DFT results

With PBE+D4, we obtain for a two-dimensional structure of antimony telluride (Sb₂Te₃) (remark: without LO-TO splitting) a highest-frequency Γ mode without LO–TO splitting of 181 cm-1.
With PBE, we obtain for Cs2IBr (space group Fm-3m) (remark: without LO-TO splitting) a highest-frequency Γ mode without LO–TO splitting of 61 cm-1.
With LDA, we obtain for Ga4N (space group Pm-3m) (remark: without LO-TO splitting) a highest-frequency Γ mode without LO–TO splitting of 263 cm-1.
Calculations on trigonal ordered Si₀.₅Ge₀.₅ (space group P3m1, No. 156) (+1% strain applied along the [0001] axis) with PBEsol (remark: without LO-TO splitting) yield a highest-frequency Γ mode without LO–TO splitting of 474 cm-1. As measured, Si0.5Ge0.5 (diamond-type random alloy, Fd-3m) has a highest zone-centre phonon of 490 cm⁻¹ (film, 300 K, Raman scattering).
Calculations on trigonal tellurium (space group P3₁21, No. 152) ((0001) plane strained biaxially by +2%) with r2SCAN+D4 (remark: without LO-TO splitting) yield a highest-frequency Γ mode without LO–TO splitting of 142 cm-1. Experimentally, unstrained Te (trigonal, P3121) has a highest zone-centre phonon of 140 cm⁻¹ (300 K, Raman scattering).
With LDA, we obtain for tetragonal ordered HgSe₀.₄Te₀.₆ (space group I4̄m2, No. 119) (remark: without LO-TO splitting) a highest-frequency Γ mode without LO–TO splitting of 162 cm-1.
With PET-OMat-S (machine-learned potential), we obtain for rhombohedral ordered Zr₀.₂Ti₀.₈N (space group R3̄m, No. 166) (remark: without LO-TO splitting) a highest-frequency Γ mode without LO–TO splitting of 570 cm-1.
Calculations on zinc-blende ZnO ((111) plane strained biaxially by -1.5%) with Tersoff (force field) (remark: without LO-TO splitting) yield a highest-frequency Γ mode without LO–TO splitting of 677 cm-1. Experiment gives ZnO (P63mc) a highest zone-centre phonon of 552 cm⁻¹ (the silent B1 mode, at 10 K, by inelastic neutron scattering, on a single crystal).
Calculations on trigonal AgCuAl₃ (space group P3m1, No. 156) with PET-OMat-S (machine-learned potential) (remark: without LO-TO splitting) yield a highest-frequency Γ mode without LO–TO splitting of 320 cm-1.
With PBEsol, we obtain for cubic ZrCoP (space group F4̄3m, No. 216) (remark: without LO-TO splitting) a highest-frequency Γ mode without LO–TO splitting of 303 cm-1.
With GFN1-xTB (tight binding), we obtain for monoclinic PbSi₅C₂Ge₄ (space group Cm, No. 8) (remark: without LO-TO splitting) a highest-frequency Γ mode without LO–TO splitting of 713 cm-1.
Calculations on gallium nitride (GaN) with PET-OMAD-S (machine-learned potential) (remark: without LO-TO splitting) yield a highest-frequency Γ mode without LO–TO splitting of 675 cm-1. When GaN (P63mc) is measured, the highest zone-centre phonon is 692 cm⁻¹ (300 K, inelastic x-ray scattering).
With PET-OMAD-S (machine-learned potential), we obtain for GaAlAsSb (space group P3m1) (-2% biaxial strain in the (0001) plane) (remark: without LO-TO splitting) a highest-frequency Γ mode without LO–TO splitting of 337 cm-1.
With PBEsol, we obtain for ZnSnN2 (space group R3m) (remark: without LO-TO splitting) a highest-frequency Γ mode without LO–TO splitting of 623 cm-1.
With SevenNet-0 (machine-learned potential), we obtain for Ir2PtNiSi4 (space group Pm) (remark: without LO-TO splitting) a highest-frequency Γ mode without LO–TO splitting of 343 cm-1.
Calculations on cubic yttrium antimonide (YSb) (space group Fm3̄m, No. 225) (at the lattice parameters of ScSb) with PBEsol (remark: without LO-TO splitting) yield a highest-frequency Γ mode without LO–TO splitting of 221 cm-1.
Calculations on Hf3S5Se (space group P3m1) with PBE+D3(BJ) (remark: without LO-TO splitting) yield a highest-frequency Γ mode without LO–TO splitting of 329 cm-1.
With PBEsol, we obtain for trigonal lanthanum oxyselenide (La₂O₂Se) (space group P3̄m1, No. 164) ((101̄0) plane strained biaxially by +1%) (remark: without LO-TO splitting) a highest-frequency Γ mode without LO–TO splitting of 379 cm-1.
With PBEsol, we obtain for orthorhombic potassium aurate (KAuO₂) (space group Cmcm, No. 63) (at the lattice parameters of KCuO₂) (remark: without LO-TO splitting) a highest-frequency Γ mode without LO–TO splitting of 646 cm-1.
With PET-OMat-S (machine-learned potential), we obtain for NiCu4 (space group R-3m) (remark: without LO-TO splitting) a highest-frequency Γ mode without LO–TO splitting of 269 cm-1.
With PET-OMat-S+D3(BJ) (machine-learned potential), we obtain for orthorhombic ordered InP₀.₈As₀.₂ (space group Imm2, No. 44) (remark: without LO-TO splitting) a highest-frequency Γ mode without LO–TO splitting of 331 cm-1.
Calculations on trigonal Cd₃MgZn₂O₆ (space group P31m, No. 157) (+0.5% strain applied along the [112̄0] axis) with MACE-MPA-0 (machine-learned potential) (remark: without LO-TO splitting) yield a highest-frequency Γ mode without LO–TO splitting of 522 cm-1.
With PBE, we obtain for hexagonal ordered Ge₀.₇₅Si₀.₂₅ (space group P6₃mc, No. 186) (remark: without LO-TO splitting) a highest-frequency Γ mode without LO–TO splitting of 379 cm-1.
Calculations on hexagonal VNbC₂ (space group P6̄m2, No. 187) with MACE-MPA-0 (machine-learned potential) (remark: without LO-TO splitting) yield a highest-frequency Γ mode without LO–TO splitting of 565 cm-1.
Calculations on hexagonal ordered In₀.₅Ga₀.₅S (space group P6̄m2, No. 187) ((0001) plane strained biaxially by +1.5%) with optB88-vdW (remark: without LO-TO splitting) yield a highest-frequency Γ mode without LO–TO splitting of 307 cm-1.
With PBE, we obtain for tetragonal ordered PbHf₀.₅Zr₀.₅O₃ (space group P4/mmm, No. 123) (under an applied pressure of 5 GPa) (remark: without LO-TO splitting) a highest-frequency Γ mode without LO–TO splitting of 770 cm-1.
Calculations on tetragonal ordered Mn₃Sn₀.₅Ge₀.₅C (space group P4/mmm, No. 123) with PET-OMat-S (machine-learned potential) (remark: without LO-TO splitting) yield a highest-frequency Γ mode without LO–TO splitting of 664 cm-1.
With SevenNet-0 (machine-learned potential), we obtain for tetragonal Mg₄NSbBr₂ (space group I4̄m2, No. 119) (remark: without LO-TO splitting) a highest-frequency Γ mode without LO–TO splitting of 655 cm-1.
With GFN1-xTB (tight binding), we obtain for InGa4YN6 (space group Cm) (remark: without LO-TO splitting) a highest-frequency Γ mode without LO–TO splitting of 600 cm-1.
With rSCAN, we obtain for fluorite MgF2 (space group Fm-3m) (-3% uniaxial strain along [110]) (remark: without LO-TO splitting) a highest-frequency Γ mode without LO–TO splitting of 420 cm-1. When unstrained MgF2 (rutile, P42/mnm) is measured, the highest zone-centre phonon is 511.2 cm⁻¹ (single crystal, 300 K, Raman spectroscopy).
With r2SCAN, we obtain for cubic Ta₂MoLi (space group Fm3̄m, No. 225) (at the lattice parameters of Ta₂MoZn) (remark: without LO-TO splitting) a highest-frequency Γ mode without LO–TO splitting of 452 cm-1.
Calculations on Hf4S7Se (space group R3m) with PBE (remark: without LO-TO splitting) yield a highest-frequency Γ mode without LO–TO splitting of 320 cm-1.